{"formula": "Fe2 Ge2 La1 Si4 Y1", "sg": "No. 38", "xc": "DFT-PBEsol", "calculated Eg [eV]": 0.00}
{"formula": "Cu2 Nb3", "sg": "No. 139", "case": "at a pressure of 4 GPa", "xc": "DFT-HSE06", "electronic DOS in a window of about ±0.2 eV centered on the Fermi energy [states/eV per atom]": 0.459}
{"formula": "Ir1 O4 Pd1", "sg": "No. 65", "case": "biaxially strained by +2.25% in the (001) plane, cell otherwise fixed", "xc": "DFT-HSE06", "remark": "without LO-TO splitting", "highest phonon wavenumber at q = 0 (without LO–TO splitting) [cm^-1]": 685}
{"formula": "LAO", "sg": "No. 74", "xc": "DFT-HSE06", "average volume per atom [Å3/atom]": 10.8, "measured": "LaAlO3 (Pm-3m): volume = 11.11 Å³/atom (diffraction)"}